Calculated properties

r2SCAN gives V4Ti2C5 (C2/m, No. 12) an E_form of -0.77 eV per atom.
HSE06 gives Al3CuP2Se2 (Pmc21, No. 26) (carriers: holes) a smallest principal hole effective mass (HSE06) of 0.36 m0, a m_h* in the heaviest direction (HSE06) of 26.16 m0, an assured hole density-of-states effective mass (HSE06) of 1.38 m0, a valence-band N_v*K* at the HSE06 level of 2.1, an assured N_v*K* for holes (HSE06) of 2.1 and a smallest HSE06-calculated vertical energy distance from the hole band to the next band near the VB edge of 0.24 eV.
r2SCAN predicts that Ga4ZnNi4Co3 (P-3m1, No. 164) has a crystallographic density D_x of 8.90 g cm⁻³, a decomposition energy (negative if stable) of 45 meV per atom, a cohesive energy (E_coh) of 4.05 eV per atom and a DOS(E_F) of 0.56 per eV per atom.
r2SCAN predicts that Ni2BaP4 (Cccm, No. 66) has an E_form of -0.73 eV per atom.
r2SCAN gives In3Au2Na (Cmcm, No. 63) an E_form of -0.31 eV per atom.
HSE06 gives ZnCuLuSe3 (R3m, No. 160) a calculated E_gap of 1.94 eV.
r2SCAN-L gives AlGaRu2Ge (I4mm, No. 107) a net spin moment of 0.00 μB per atom.
r2SCAN+rVV10 gives CdSe2 (Pnnm, No. 58) a crystallographic density D_x of 5.97 g cm⁻³, a decomposition energy (negative if stable) of 58 meV per atom and a cohesive energy (E_coh) of 2.67 eV per atom.
r2SCAN gives pyrochlore Mo2Gd2O7 (remark: the magnetic order is undecided) a net spin moment of 1.64 μB per atom. In experiments on Mo2Gd2O7 (Fd-3m), the saturation moment per atom is 1.436 μB (cubic pyrochlore, powder, 2.5 K, magnetisation).
r2SCAN gives Sn6Ta3Ti9C8 (Pm, No. 6) a mean atomic volume of 14.4 A^3/atom.
r2SCAN gives ZnCaLiSiC6 (P-3m1, No. 164) a G-modulus of 72 GPa and an elastic modulus of 176 GPa.
PBEsol gives Li2ZnTi3O8 (P213) a calculated E_gap of 3.24 eV.
r2SCAN+U gives MnNi3O6 (R3, No. 146) a G-modulus of 108 GPa and an elastic modulus of 276 GPa.
r2SCAN gives calcium metaniobate (P21/c, No. 14) a mean atomic volume of 12.4 A^3/atom. Measurements on CaNb2O6 (Pbcn) find a volume of 12.41 Å³/atom (diffraction).
r2SCAN gives a CuNi3Mg2(11-23) slab (R-3m, No. 166) (no spin) a surface energy σ of 1.70 J m-2.
r2SCAN+rVV10 gives vanadium dioxyfluoride (Pcca, No. 54) a mean atomic volume of 14.1 A^3/atom.
r2SCAN predicts that Ag3As2O6 (P63/mcm, No. 193) has a G-modulus of 34 GPa and an elastic modulus of 92 GPa.
r2SCAN gives Au2Ta6C3 (R-3m, No. 166) a crystallographic density D_x of 15.78 g cm⁻³, a decomposition energy (negative if stable) of 27 meV per atom, a cohesive energy (E_coh) of 7.54 eV per atom and a DOS(E_F) of 0.42 per eV per atom.
r2SCAN predicts that the (110) surface of LiMg2Ni (Fm-3m) (no spin) has a work function of 3.86 eV.
r2SCAN+rVV10 gives TiSr3N3H (Cmcm, No. 63) a net spin moment of 0.00 μB per atom.
r2SCAN predicts that W17Ta5Ge2 (P4mm, No. 99) has a mean atomic volume of 16.2 A^3/atom.
r2SCAN predicts that an AlCu4Sr(201) slab (Cmmm, No. 65) has a work function of 3.28 eV.
r2SCAN, without spin-orbit coupling, averaged at 300 K, over all directions gives Mg11ZnP4N4 (P1) an average hole effective mass of 0.57 m0.
r2SCAN predicts that Co2FeP3 (Pnma, No. 62) has an E_form of -0.49 eV per atom.
r2SCAN+rVV10 predicts that Hf8C4N3 (C2/m, No. 12) has a net spin moment of 0.00 μB per atom.
r2SCAN+DMFT at 600 K with a fixed double counting predicts that half-Heusler IrMnSb (double counting: fixed, kelvin: 600) has a minimum of the magnetic-ion character at the VBM and at the CBM (DMFT, 0 if gapless or if the gap is set by a wide band) of 0.00 %.
r2SCAN gives Li2Ni2Ga2Ge (R3m) an E_form of -0.34 eV per atom.
evGW0 from r2SCAN predicts that 2H-silicon carbide has a minimum direct band gap (evGW0) of 5.51 eV. Experimentally, SiC (3C, F-43m) has a smallest direct gap of 5.8 eV (X5v-X1c critical point transition, assigned with band calculation, reflectivity).
r2SCAN+rVV10 predicts that In3TlSe4 (I422, No. 97) has a mean atomic volume of 27.6 A^3/atom.
r2SCAN predicts that Sr2LaV2O7 (C2/m) has a max. atomic moment of 1.11 Bohr magnetons, a J_s of 0.00 T and a ferromagnetic stabilization energy relative to the lowest competing magnetic order of -52 meV per magnetic atom.
r2SCAN gives In5Ta8N10 (P4/n) an E_form of -0.82 eV per atom.
PBEsol gives Pb4Au3CoY4 (P-43m, No. 215) a max. atomic moment of 0.80 Bohr magnetons, a J_s of 0.04 T, an unsigned degree of spin polarisation at E_F of 39 % and a ferromagnetic stabilization energy relative to the lowest competing magnetic order of 6 meV per magnetic atom.